* LaSO (Cmce): PBEsol volume 18.9 Å³ per atom; vs experiment: volume = 19.43 Å³/atom (diffraction)
* WC-type tantalum(IV) carbide (P-6m2), Se_C, 1 in 18: PBE cell length a 3.082 Å, unit-cell parameter c 2.917 Å, average of the 6 shortest interatomic distances from the doping site 2.507 Å, relative change in mean atomic volume 3.184 %
* AuCuSb (Pmm2): PET-OMat-S (machine-learned potential) formation energy per atom 0.02 eV atom⁻¹
* gallium monoselenide (C2/m), free-standing 2D crystal, 1 layer: PET-MAD-S 1.6+D3(BJ) (machine-learned potential) energy of cleavage 0.24 J/m^2